crystal & space group & case & functional & remark & result & experiment \\
\hline
monoclinic ordered PbSe$_{0.6}$Te$_{0.4}$ (100) surface & C2/m & d$_{slab}$ = 19.4 Å & PW91 & - & electron affinity (EA) 4.17 eV & - \\
rhombohedral ordered Zr$_{0.5}$Ti$_{0.5}$N & R$\bar{3}$m & - & DFT-PBEsol & - & N(E) within ~0.4 eV of E$_F$ 0.381 states/eV per atom & - \\
trigonal ordered Hf$_{0.5}$Zr$_{0.5}$SSe & P$\bar{3}$m1 & - & DFT-HSE06 & - & calculated largest spacing between adjacent energy levels near the Fermi level 0.700 eV; calculated gap between the highest occupied and lowest unoccupied levels 0.700 eV & - \\
permingeatite (Cu$_3$SbSe$_4$) & - & - & DFT-PBE & - & unit-cell edge length a 5.727 Å; c 11.42 Å & a = 5.654 Å \\
orthorhombic ordered NiGe$_{0.5}$Si$_{0.5}$ (010) surface & Pmc2$_1$ & d$_{slab}$ = 11.5 Å & DFT-PBE & - & E$_{surf}$ 1.92 J/m^2 & - \\
monoclinic Ta$_3$TiGe$_2$Si$_6$ & C2 & - & DFT-r2SCAN & - & mixing enthalpy with respect to C2 Ti$_2$GeSi$_3$ and C2 Ta$_2$GeSi$_3$ -5.310 meV/atom & - \\
ZnS (zinc sulfide) & - & slab model of the (110) surface, film thickness ~10 Å & DFT-PBEsol & - & E$_{vac}$ − E$_{VBM}$ 6.03 eV & - \\
macedonite (lead titanate) & - & neutral O vacancy (next to 2 Ti), 40-atom simulation cell, +2% equibiaxial strain parallel to (001) & DFT-PBEsol & - & average outward relaxation of the first-neighbor shell around the defect 0.170 Å; maximum host-atom displacement 0.174 Å & - \\
3R-niobium disulfide & - & - & MS2 & doubtful: it includes the strain energy of another functional's geometry & ΔH$_f$ -1.12 eV atom⁻¹ & NbS2 (phase not stated): formation enthalpy = -356 kJ/mol (298.15 K) \\
trigonal Fe$_2$PtNi$_9$ & P$\bar{3}$m1 & - & SevenNet-0 (machine-learned potential) & - & K$_0$ 209 GPa & - \\
HfZrPtS6 & - & neutral S-on-Pt antisite in a sheet, 36-atom cell & r2SCAN+rVV10 & - & calculated largest spacing between adjacent energy levels near the Fermi level 1.635 eV; calculated gap between the highest occupied and lowest unoccupied levels 1.635 eV & - \\
corundum-type indium oxide & - & - & HSE03 & - & calculated largest spacing between adjacent energy levels near the Fermi level 2.508 eV; calculated gap between the highest occupied and lowest unoccupied levels 2.508 eV & band gap = 3.0 eV (corundum type, approximate) \\